First-principles data

compound  symmetry  theory  remark  highest optical phonon frequency at Γ [1/cm]  measured
ScInS3  Cmc21  r2SCAN  without LO-TO splitting  368  -
monoclinic Y2MoO6  -  HSE06  without LO-TO splitting  902  -
Ba4Nb2O9  P321  HSE06  without LO-TO splitting  805  -
hafnium silicate  I4_1/amd  HSE06  without LO-TO splitting  1030  highest zone-centre phonon 1018 cm⁻¹ (Raman spectroscopy)